DFT results

According to DFT-r2SCAN, B2 InNi has an E_form of -0.12 eV atom⁻¹. When InNi (P6/mmm) is measured, the formation enthalpy is -47.3 kJ/mol (at 298 K).
According to DFT-r2SCAN, RhCrSrP2 (I-4m2) has an E_form of -0.97 eV atom⁻¹.
At the r2SCAN+U level, Tl2NiO4 (Ima2) shows an E_form of -0.80 eV atom⁻¹.
According to DFT-r2SCAN, CuPt15Ni4 (P4/mmm) has an E_form of -0.10 eV atom⁻¹.
According to DFT-r2SCAN, In4ScY2La (R-3m) has an E_form of -0.55 eV atom⁻¹.
According to r2SCAN+U, MnSnO5P (P-1) has an E_form of -2.19 eV atom⁻¹.
According to DFT-r2SCAN, Pd15MnHf4 (P4/mmm) has an E_form of -0.80 eV atom⁻¹.
According to DFT-r2SCAN, GaMgSrGe2 (I-4m2) has an E_form of -0.44 eV atom⁻¹.
At the DFT-r2SCAN level, Ir2MnMo (P4/mmm) shows an E_form of -0.28 eV atom⁻¹.
According to DFT-r2SCAN, SrIrGe (P-6m2) has an E_form of -0.62 eV atom⁻¹.
At the DFT-r2SCAN level, Sn4Mg7Ca3 (C2/m) shows an E_form of -0.42 eV atom⁻¹.
At the DFT-r2SCAN level, Ni3Ti-type Pd3Zr shows an E_form of -0.85 eV atom⁻¹. When it is measured, the formation enthalpy is -337.6 kJ/mol, or -0.8747 eV/atom (powder, direct synthesis calorimetry).